Relaxed structures from a DFT study of Er on Ge's site in GeSi (F-43m); ordered model, Er relaxed off the site

They can include metastable forms, forms that only their symmetry keeps from distorting, and reference structures, such as a clean host or a free molecule. Many lattices were held, and may come from another functional.

A supercell with the defect (1 Er, 31 Ge and 32 Si atoms, charge +1), relaxed in r2SCAN:
64
Lattice="0 11.1066 0 -11.1066 0 0 0 0 11.1066" pbc="T T T"
Ge -5.555 0.011 0.001
Ge -8.371 2.741 0.033
Ge -5.555 5.51 0.001
Ge -0.002 5.525 0.001
Ge -8.274 8.311 0.009
Er -0.002 10.258 0.002
Si -9.792 1.275 1.317
Si -4.198 1.44 1.37
Si -1.387 4.132 1.387
Si -6.979 4.162 1.384
Si -9.746 6.947 1.365
Si -4.194 6.897 1.407
Si -6.936 9.75 1.406
Si -1.807 9.486 1.807
Ge -11.077 2.741 2.739
Ge -8.335 0.043 2.775
Ge -5.579 2.805 2.783
Ge -2.77 5.53 2.77
Ge -8.338 5.58 2.772
Ge -11.102 8.311 2.837
Ge -5.555 8.338 2.773
Ge -2.895 0.139 2.894
Si -9.725 4.161 4.131
Si -6.941 1.395 4.169
Si -1.37 1.44 4.198
Si -4.172 4.172 4.172
Si -1.407 6.897 4.194
Si -6.945 6.954 4.165
Si -9.704 9.75 4.173
Si -4.203 9.721 4.203
Ge -8.327 2.804 5.531
Ge -5.555 0.029 5.554
Ge -0.002 0.011 5.555
Ge -2.783 2.805 5.578
Ge -0.002 5.51 5.555
Ge -5.555 5.569 5.555
Ge -8.337 8.338 5.555
Ge -2.773 8.338 5.554
Si -9.74 1.44 6.912
Si -4.169 1.395 6.94
Si -6.938 4.172 6.937
Si -9.703 6.897 6.916
Si -4.165 6.954 6.945
Si -6.907 9.721 6.906
Si -1.406 9.749 6.936
Si -1.385 4.162 6.979
Ge -8.215 0.138 8.215
Ge -2.775 0.043 8.335
Ge -5.531 2.805 8.327
Ge -8.34 5.53 8.34
Ge -2.772 5.58 8.338
Ge -5.555 8.338 8.337
Ge -0.009 8.311 8.274
Ge -0.033 2.741 8.371
Si -9.303 9.486 9.303
Si -6.912 1.44 9.74
Si -9.722 4.132 9.722
Si -4.131 4.161 9.725
Si -6.916 6.897 9.703
Si -1.365 6.947 9.745
Si -4.173 9.75 9.704
Si -1.317 1.275 9.792
Ge -2.739 2.741 11.076
Ge -2.837 8.312 11.102

A supercell with the defect (1 Er, 107 Ge and 108 Si atoms, charge +1), relaxed in r2SCAN:
216
Lattice="0 16.6599 0 -16.6599 0 0 0 0 16.6599" pbc="T T T"
Ge -5.564 0.005 0.004
Ge -13.914 2.745 0.029
Ge -8.33 2.785 0
Ge -11.114 5.549 0.003
Ge 0 5.536 0
Ge -13.886 8.322 0.005
Ge -8.331 8.319 0.002
Ge -11.086 11.089 0.009
Ge -0.004 11.087 0.004
Ge -13.826 13.862 0.024
Ge -8.329 13.881 0.001
Ge -2.837 13.874 0.004
Si -15.329 1.278 1.327
Si -9.714 1.397 1.394
Si -4.195 1.425 1.375
Si -1.383 4.135 1.383
Si -12.504 4.151 1.381
Si -6.953 4.181 1.39
Si -15.275 6.928 1.387
Si -9.733 6.944 1.389
Si -4.162 6.93 1.389
Si -12.506 9.723 1.387
Si -6.95 9.703 1.395
Si -1.394 9.701 1.394
Si -15.299 12.497 1.38
Si -9.712 12.491 1.392
Si -4.198 12.461 1.41
Si -12.474 15.302 1.413
Si -6.948 15.274 1.391
Si -1.763 15.098 1.763
Ge -16.635 2.739 2.744
Ge -13.876 0.041 2.784
Ge -8.331 0.004 2.78
Ge -11.108 2.781 2.778
Ge -5.572 2.798 2.782
Ge -13.885 5.542 2.774
Ge -2.768 5.538 2.768
Ge -8.34 5.565 2.778
Ge -16.657 8.32 2.777
Ge -11.117 8.335 2.778
Ge -5.551 8.32 2.775
Ge -13.884 11.124 2.78
Ge -8.33 11.1 2.781
Ge -2.778 11.092 2.779
Ge -11.098 13.883 2.779
Ge -5.565 13.89 2.785
Ge -0.004 13.874 2.838
Ge -2.918 0.116 2.918
Si -12.476 1.39 4.183
Si -6.95 1.396 4.17
Si -1.375 1.425 4.195
Si -15.278 4.145 4.152
Si -9.722 4.171 4.165
Si -4.167 4.171 4.167
Si -12.501 6.937 4.16
Si -6.946 6.943 4.168
Si -1.389 6.93 4.162
Si -15.278 9.72 4.16
Si -9.724 9.717 4.167
Si -4.171 9.707 4.171
Si -12.494 12.505 4.169
Si -6.948 12.49 4.171
Si -1.41 12.461 4.198
Si -15.254 15.299 4.178
Si -9.716 15.275 4.17
Si -4.235 15.274 4.235
Ge -16.657 5.545 5.545
Ge -13.883 8.333 5.545
Ge -11.096 0.003 5.563
Ge -5.599 0.015 5.6
Ge -0.004 0.005 5.564
Ge -13.881 2.779 5.551
Ge -8.335 2.786 5.554
Ge -2.782 2.798 5.573
Ge -11.108 5.559 5.551
Ge -5.555 5.557 5.555
Ge -8.332 8.332 5.555
Ge -2.775 8.32 5.551
Ge -16.657 11.089 5.573
Ge -11.109 11.107 5.553
Ge -5.554 11.105 5.554
Ge -13.885 13.886 5.559
Ge -8.332 13.884 5.556
Ge -2.785 13.89 5.565
Si -15.271 1.396 6.944
Si -9.715 1.394 6.946
Si -12.497 4.171 6.938
Si -6.943 4.168 6.943
Si -15.274 6.942 6.931
Si -9.72 6.943 6.943
Si -4.168 6.943 6.946
Si -12.495 9.716 6.939
Si -6.944 9.718 6.945
Si -15.271 12.493 6.946
Si -9.721 12.494 6.942
Si -4.171 12.49 6.948
Si -12.493 15.275 6.943
Si -1.39 15.274 6.948
Si -4.17 1.396 6.951
Si -1.39 4.181 6.953
Si -1.395 9.703 6.95
Si -6.963 15.269 6.964
Ge -13.881 0.007 8.326
Ge -8.332 0.009 8.332
Ge -2.779 0.004 8.331
Ge -11.105 2.788 8.323
Ge -5.554 2.786 8.335
Ge 0 2.785 8.33
Ge -13.883 5.564 8.322
Ge -8.33 5.557 8.33
Ge -2.778 5.565 8.34
Ge -11.107 8.333 8.33
Ge -5.555 8.332 8.332
Ge -0.002 8.319 8.331
Ge -13.882 11.103 8.328
Ge -8.331 11.109 8.331
Ge -2.781 11.1 8.33
Ge -11.106 13.885 8.328
Ge -5.556 13.884 8.332
Ge -0.001 13.881 8.329
Si -12.492 1.399 9.708
Si -6.946 1.394 9.715
Si -1.394 1.397 9.714
Si -15.274 4.18 9.71
Si -9.719 4.169 9.719
Si -4.165 4.171 9.722
Si -12.494 6.943 9.717
Si -6.943 6.943 9.72
Si -1.389 6.944 9.733
Si -15.265 9.706 9.711
Si -9.718 9.719 9.719
Si -4.167 9.717 9.724
Si -12.491 12.491 9.713
Si -6.942 12.494 9.721
Si -1.392 12.491 9.712
Si -15.272 15.275 9.708
Si -9.702 15.269 9.702
Si -4.169 15.275 9.716
Ge -16.657 0.005 11.092
Ge -11.062 0.023 11.062
Ge -5.563 0.003 11.096
Ge -13.877 2.797 11.09
Ge -8.323 2.788 11.105
Ge -2.778 2.781 11.108
Ge -0.003 5.549 11.115
Ge -11.105 5.557 11.106
Ge -5.551 5.559 11.108
Ge -13.886 8.323 11.109
Ge -8.33 8.333 11.107
Ge -2.778 8.335 11.117
Ge -11.108 11.107 11.108
Ge -5.553 11.107 11.109
Ge -0.009 11.089 11.086
Ge -13.877 13.894 11.093
Ge -8.328 13.885 11.106
Ge -2.779 13.883 11.098
Si -12.425 15.276 12.425
Si -15.293 1.426 12.463
Si -9.708 1.399 12.492
Si -4.183 1.39 12.476
Si -12.496 4.173 12.496
Si -6.938 4.171 12.497
Si -1.381 4.151 12.504
Si -15.273 6.934 12.5
Si -9.717 6.943 12.494
Si -4.16 6.937 12.501
Si -12.491 9.709 12.491
Si -6.938 9.716 12.496
Si -1.387 9.723 12.506
Si -15.25 12.462 12.46
Si -9.712 12.491 12.492
Si -4.169 12.505 12.494
Si -6.943 15.275 12.493
Si -1.413 15.302 12.474
Ge -13.753 0.121 13.753
Ge -0.024 13.862 13.826
Ge -8.326 0.007 13.881
Ge -2.784 0.041 13.876
Ge -0.029 2.745 13.914
Ge -11.09 2.797 13.878
Ge -5.551 2.779 13.881
Ge -13.892 5.542 13.892
Ge -2.774 5.542 13.885
Ge -8.322 5.564 13.883
Ge -11.109 8.323 13.886
Ge -5.545 8.334 13.883
Ge -0.005 8.322 13.886
Ge -13.885 11.092 13.885
Ge -8.328 11.103 13.882
Ge -2.78 11.124 13.884
Ge -11.093 13.894 13.877
Ge -5.559 13.886 13.885
Si -14.819 14.987 14.819
Si -1.327 1.278 15.329
Si -12.463 1.426 15.294
Si -6.943 1.396 15.271
Si -15.276 4.138 15.276
Si -4.152 4.145 15.278
Si -9.71 4.18 15.274
Si -12.5 6.934 15.273
Si -6.931 6.942 15.274
Si -1.387 6.928 15.275
Si -15.272 9.704 15.272
Si -9.711 9.706 15.265
Si -4.16 9.72 15.278
Si -12.46 12.462 15.25
Si -6.945 12.493 15.271
Si -1.38 12.497 15.3
Si -9.707 15.275 15.272
Si -4.178 15.299 15.254
Ge -2.744 2.739 16.635
Er -16.617 15.835 16.617
Ge -11.091 0.005 16.657
Ge -5.545 5.545 16.657
Ge -2.776 8.32 16.657
Ge -5.573 11.089 16.657

A supercell with the defect (1 Er, 107 Ge and 108 Si atoms, charge +1), relaxed in r2SCAN:
216
Lattice="0 16.6599 0 -16.6599 0 0 0 0 16.6599" pbc="T T T"
Ge -5.566 0.006 0.003
Ge -13.916 2.741 0.027
Ge -8.33 2.785 0
Ge -11.115 5.546 0.003
Ge 0 5.536 0
Ge -13.884 8.321 0.003
Ge -8.33 8.318 0
Ge -11.086 11.089 0.005
Ge 0 11.086 0
Ge -13.823 13.868 0.011
Ge -8.33 13.881 0
Er 0 15.827 0
Si -15.333 1.276 1.328
Si -9.715 1.397 1.392
Si -4.196 1.426 1.371
Si -12.507 4.148 1.382
Si -1.384 4.136 1.384
Si -6.952 4.181 1.388
Si -15.274 6.928 1.387
Si -9.732 6.943 1.388
Si -4.161 6.932 1.388
Si -12.503 9.722 1.384
Si -6.95 9.704 1.395
Si -1.391 9.702 1.391
Si -15.29 12.497 1.371
Si -9.714 12.492 1.391
Si -4.199 12.461 1.41
Si -12.478 15.301 1.41
Si -6.951 15.275 1.39
Si -1.804 15.041 1.804
Ge -16.632 2.741 2.743
Ge -13.875 0.042 2.784
Ge -8.332 0.005 2.779
Ge -11.108 2.78 2.778
Ge -5.571 2.798 2.782
Ge -13.885 5.542 2.774
Ge -2.767 5.54 2.767
Ge -8.339 5.565 2.777
Ge -16.656 8.321 2.775
Ge -11.116 8.335 2.777
Ge -5.551 8.322 2.774
Ge -13.881 11.124 2.778
Ge -8.331 11.102 2.779
Ge -2.776 11.093 2.776
Ge -16.648 13.868 2.836
Ge -11.099 13.884 2.776
Ge -5.565 13.892 2.784
Ge -2.913 0.12 2.913
Si -12.477 1.39 4.184
Si -6.952 1.397 4.169
Si -1.371 1.426 4.196
Si -15.279 4.148 4.153
Si -9.723 4.171 4.164
Si -4.166 4.172 4.166
Si -12.501 6.938 4.16
Si -6.945 6.943 4.167
Si -1.388 6.932 4.161
Si -15.276 9.722 4.157
Si -9.723 9.717 4.166
Si -4.17 9.708 4.17
Si -12.493 12.505 4.168
Si -6.948 12.49 4.17
Si -1.41 12.461 4.199
Si -15.25 15.301 4.182
Si -9.717 15.275 4.168
Si -4.235 15.275 4.235
Ge -16.656 5.546 5.545
Ge -13.882 8.335 5.544
Ge -11.096 0.003 5.563
Ge -5.599 0.019 5.599
Ge -0.003 0.006 5.566
Ge -13.881 2.78 5.551
Ge -8.335 2.787 5.554
Ge -2.782 2.798 5.571
Ge -11.108 5.559 5.551
Ge -5.554 5.557 5.554
Ge -8.331 8.333 5.553
Ge -2.774 8.322 5.551
Ge -16.654 11.089 5.573
Ge -11.108 11.107 5.552
Ge -5.553 11.106 5.553
Ge -13.883 13.884 5.56
Ge -8.332 13.885 5.555
Ge -2.784 13.892 5.565
Si -15.269 1.397 6.945
Si -9.715 1.394 6.946
Si -12.497 4.171 6.938
Si -6.942 4.169 6.942
Si -15.273 6.943 6.929
Si -9.719 6.943 6.942
Si -4.167 6.943 6.945
Si -12.495 9.717 6.938
Si -6.943 9.719 6.943
Si -15.27 12.492 6.947
Si -9.72 12.494 6.941
Si -4.17 12.49 6.948
Si -12.492 15.275 6.944
Si -4.169 1.397 6.952
Si -1.388 4.181 6.952
Si -1.395 9.704 6.95
Si -6.961 15.269 6.961
Si -1.39 15.275 6.951
Ge -13.88 0.005 8.327
Ge -8.33 0.009 8.33
Ge -2.779 0.005 8.332
Ge -11.105 2.787 8.324
Ge -5.554 2.787 8.335
Ge 0 2.785 8.33
Ge -13.882 5.565 8.321
Ge -8.33 5.557 8.33
Ge -2.777 5.565 8.339
Ge -11.106 8.333 8.328
Ge -5.553 8.333 8.331
Ge 0 8.318 8.33
Ge -13.881 11.102 8.329
Ge -8.33 11.109 8.33
Ge -2.779 11.102 8.331
Ge -11.104 13.885 8.327
Ge -5.555 13.885 8.332
Ge 0 13.881 8.33
Si -12.491 1.397 9.709
Si -6.946 1.394 9.715
Si -1.392 1.397 9.715
Si -15.272 4.181 9.709
Si -9.718 4.169 9.718
Si -4.164 4.171 9.723
Si -12.493 6.943 9.716
Si -6.942 6.943 9.719
Si -1.388 6.943 9.732
Si -15.265 9.704 9.71
Si -9.717 9.719 9.717
Si -4.166 9.717 9.723
Si -12.49 12.49 9.713
Si -6.941 12.494 9.72
Si -1.391 12.492 9.714
Si -15.271 15.275 9.71
Si -9.699 15.269 9.699
Si -4.168 15.275 9.717
Ge -16.656 0.006 11.093
Ge -11.061 0.019 11.061
Ge -5.563 0.003 11.096
Ge -13.877 2.798 11.088
Ge -8.324 2.787 11.105
Ge -2.778 2.78 11.108
Ge -0.003 5.546 11.115
Ge -11.105 5.557 11.105
Ge -5.551 5.559 11.108
Ge -13.885 8.322 11.109
Ge -8.328 8.333 11.106
Ge -2.777 8.335 11.116
Ge -11.106 11.106 11.106
Ge -5.551 11.107 11.108
Ge -0.005 11.089 11.086
Ge -13.875 13.892 11.094
Ge -8.327 13.885 11.104
Ge -2.776 13.884 11.099
Si -12.425 15.275 12.425
Si -15.29 1.426 12.464
Si -9.709 1.397 12.491
Si -4.184 1.39 12.477
Si -1.382 4.148 12.507
Si -12.495 4.172 12.495
Si -6.938 4.171 12.497
Si -15.272 6.932 12.5
Si -9.716 6.943 12.493
Si -4.16 6.938 12.501
Si -12.49 9.708 12.49
Si -6.938 9.717 12.495
Si -1.384 9.722 12.503
Si -15.25 12.461 12.461
Si -9.713 12.49 12.49
Si -4.168 12.505 12.493
Si -6.944 15.275 12.492
Si -1.41 15.301 12.478
Ge -13.746 0.12 13.746
Ge -0.011 13.868 13.823
Ge -8.327 0.005 13.88
Ge -2.784 0.042 13.875
Ge -0.027 2.741 13.916
Ge -11.088 2.798 13.877
Ge -5.551 2.78 13.881
Ge -13.892 5.54 13.892
Ge -2.774 5.542 13.885
Ge -8.321 5.565 13.882
Ge -11.109 8.322 13.885
Ge -5.544 8.335 13.882
Ge -0.003 8.321 13.884
Ge -13.883 11.093 13.883
Ge -8.329 11.102 13.881
Ge -2.778 11.124 13.881
Ge -11.094 13.892 13.875
Ge -5.56 13.884 13.883
Si -14.857 15.041 14.857
Si -1.328 1.276 15.333
Si -12.464 1.426 15.289
Si -6.945 1.397 15.269
Si -15.277 4.136 15.277
Si -4.153 4.148 15.279
Si -9.709 4.181 15.272
Si -12.5 6.932 15.272
Si -6.929 6.943 15.273
Si -1.387 6.928 15.274
Si -15.269 9.702 15.269
Si -9.711 9.704 15.265
Si -4.157 9.722 15.276
Si -12.461 12.461 15.25
Si -6.947 12.492 15.27
Si -1.371 12.497 15.29
Si -9.71 15.275 15.271
Si -4.182 15.301 15.25
Ge -2.743 2.741 16.632
Ge -2.836 13.868 16.648
Ge -11.093 0.006 16.656
Ge -5.545 5.546 16.656
Ge -2.775 8.321 16.656
Ge -5.573 11.089 16.654

A supercell with the defect (1 Er, 31 Ge and 32 Si atoms, charge +1), relaxed in HSE06 with r2SCAN's correction to the forces for the k-mesh:
64
Lattice="0 11.0927 0 -11.0927 0 0 0 0 11.0927" pbc="T T T"
Ge -5.546 0.011 -0.001
Ge -8.362 2.734 0.034
Ge -5.546 5.499 -0.001
Ge 0.001 5.515 -0.001
Ge -8.257 8.299 0.011
Er 0.001 10.211 -0.001
Si -9.788 1.259 1.306
Si -4.192 1.439 1.365
Si -1.385 4.124 1.385
Si -6.972 4.154 1.383
Si -9.733 6.934 1.362
Si -4.189 6.888 1.405
Si -6.928 9.74 1.405
Si -1.814 9.46 1.814
Ge -11.058 2.734 2.729
Ge -8.323 0.05 2.768
Ge -5.568 2.802 2.778
Ge -2.763 5.525 2.763
Ge -8.323 5.575 2.768
Ge -11.08 8.299 2.834
Ge -5.544 8.33 2.766
Ge -2.888 0.145 2.888
Si -9.711 4.154 4.122
Si -6.93 1.393 4.164
Si -1.365 1.439 4.192
Si -4.166 4.168 4.166
Si -6.934 6.948 4.16
Si -1.405 6.888 4.189
Si -9.689 9.74 4.167
Si -4.194 9.71 4.194
Ge -5.546 0.027 5.546
Ge 0.001 0.011 5.546
Ge -8.314 2.802 5.523
Ge 0.001 5.499 5.546
Ge -5.546 5.564 5.546
Ge -8.325 8.33 5.547
Ge -2.766 8.33 5.544
Ge -2.778 2.802 5.568
Si -9.73 1.439 6.902
Si -4.164 1.393 6.93
Si -6.929 4.168 6.929
Si -9.69 6.888 6.906
Si -4.16 6.948 6.934
Si -6.901 9.71 6.901
Si -1.405 9.74 6.928
Si -1.383 4.154 6.972
Ge -8.204 0.145 8.204
Ge -2.768 0.05 8.323
Ge -5.523 2.802 8.314
Ge -8.328 5.525 8.328
Ge -2.768 5.575 8.323
Ge -5.547 8.33 8.325
Ge -0.011 8.299 8.257
Ge -0.034 2.734 8.362
Si -9.281 9.46 9.281
Si -6.902 1.439 9.73
Si -9.709 4.124 9.709
Si -4.122 4.154 9.711
Si -6.906 6.888 9.69
Si -1.362 6.934 9.733
Si -4.167 9.74 9.689
Si -1.306 1.259 9.788
Ge -2.729 2.734 11.058
Ge -2.834 8.299 11.08

A supercell with the defect (1 Er, 31 Ge and 32 Si atoms, charge +1), relaxed in PBEsol with r2SCAN's correction to the forces for the k-mesh:
64
Lattice="0 11.1205 0 -11.1205 0 0 0 0 11.1205" pbc="T T T"
Er -0.251 10.296 0.799
Si -9.738 1.428 1.243
Si -4.193 1.451 1.33
Si -9.719 6.977 1.332
Si -4.148 6.965 1.292
Si -6.93 4.185 1.374
Si -1.391 4.172 1.356
Si -6.961 9.747 1.366
Si -2.297 8.856 2.307
Ge -2.669 0.17 2.647
Ge -8.373 0.059 2.709
Ge -11.082 2.806 2.716
Ge -8.335 5.591 2.735
Ge -2.789 5.582 2.73
Ge -5.545 8.347 2.707
Ge -5.57 2.791 2.772
Ge -11.068 8.222 2.908
Si -4.03 9.717 4.032
Si -9.69 4.19 4.145
Si -4.154 4.182 4.149
Si -6.923 6.968 4.129
Si -6.951 1.401 4.167
Si -1.334 1.449 4.166
Si -9.704 9.765 4.163
Si -1.392 6.848 4.254
Ge -5.521 0.006 5.488
Ge -8.353 2.793 5.549
Ge -2.764 2.803 5.548
Ge -5.56 5.57 5.527
Ge -8.325 8.347 5.529
Ge -0.002 0.012 5.556
Ge -11.117 5.453 5.626
Ge -2.749 8.355 5.567
Si -4.15 1.392 6.911
Si -6.939 4.181 6.923
Si -9.717 6.947 6.909
Si -4.162 6.946 6.924
Si -6.889 9.715 6.887
Si -9.741 1.415 6.95
Si -1.365 4.063 7.05
Si -1.384 9.76 6.972
Ge -8.275 0.042 8.258
Ge -5.533 2.804 8.289
Ge -8.363 5.557 8.304
Ge -2.753 5.579 8.312
Ge -5.562 8.328 8.322
Ge -11.059 8.4 8.311
Ge -2.765 0.064 8.358
Ge -0.055 2.621 8.493
Si -6.906 1.42 9.686
Si -9.746 4.159 9.698
Si -4.14 4.182 9.684
Si -6.966 6.934 9.693
Si -1.342 6.977 9.681
Si -4.186 9.758 9.673
Si -9.7 9.879 9.664
Si -1.298 1.11 10.01
Ge -8.348 8.414 11.039
Ge -2.749 8.398 11.014
Ge -5.565 0.01 11.096
Ge -8.308 2.818 11.067
Ge -2.753 2.775 11.05
Ge -5.571 5.548 11.057
Ge -0.003 5.568 11.092

A supercell with the defect (1 Er, 31 Ge and 32 Si atoms, charge +1), relaxed in PBEsol with r2SCAN's correction to the forces for the k-mesh:
64
Lattice="0 11.1205 0 -11.1205 0 0 0 0 11.1205" pbc="T T T"
Ge -5.56 0.013 -0.001
Ge -8.399 2.731 0.044
Ge -5.56 5.501 -0.001
Ge 0.001 5.528 -0.001
Ge -8.278 8.326 0.007
Er 0.001 10.148 -0.001
Si -9.851 1.22 1.27
Si -4.206 1.457 1.361
Si -1.388 4.13 1.388
Si -7.001 4.163 1.389
Si -4.199 6.9 1.404
Si -9.761 6.961 1.361
Si -6.947 9.768 1.41
Si -1.843 9.48 1.843
Ge -11.076 2.731 2.72
Ge -8.357 0.055 2.763
Ge -5.588 2.814 2.788
Ge -2.769 5.538 2.769
Ge -8.344 5.603 2.775
Ge -11.112 8.326 2.841
Ge -5.553 8.355 2.768
Ge -2.895 0.176 2.895
Si -9.733 4.163 4.121
Si -6.95 1.392 4.172
Si -1.361 1.457 4.206
Si -4.178 4.182 4.178
Si -1.404 6.9 4.199
Si -6.95 6.977 4.172
Si -4.194 9.739 4.194
Si -9.712 9.768 4.175
Ge -8.331 2.814 5.531
Ge -5.56 0.021 5.56
Ge 0.001 0.013 5.56
Ge -2.788 2.814 5.588
Ge 0.001 5.501 5.56
Ge -5.56 5.585 5.56
Ge -8.352 8.355 5.567
Ge -2.768 8.355 5.553
Si -4.172 1.392 6.95
Si -9.761 1.457 6.915
Si -6.944 4.182 6.944
Si -9.718 6.9 6.923
Si -4.172 6.977 6.95
Si -6.928 9.739 6.928
Si -1.41 9.768 6.947
Si -1.389 4.163 7.001
Ge -8.224 0.176 8.224
Ge -5.531 2.814 8.331
Ge -2.775 5.603 8.344
Ge -0.007 8.326 8.278
Ge -2.763 0.055 8.357
Ge -0.044 2.731 8.399
Ge -8.351 5.538 8.351
Ge -5.567 8.355 8.352
Si -9.279 9.48 9.279
Si -9.734 4.13 9.734
Si -4.121 4.163 9.733
Si -6.923 6.9 9.718
Si -4.175 9.768 9.712
Si -6.915 1.457 9.761
Si -1.361 6.961 9.761
Si -1.27 1.22 9.851
Ge -2.72 2.731 11.076
Ge -2.841 8.326 11.112
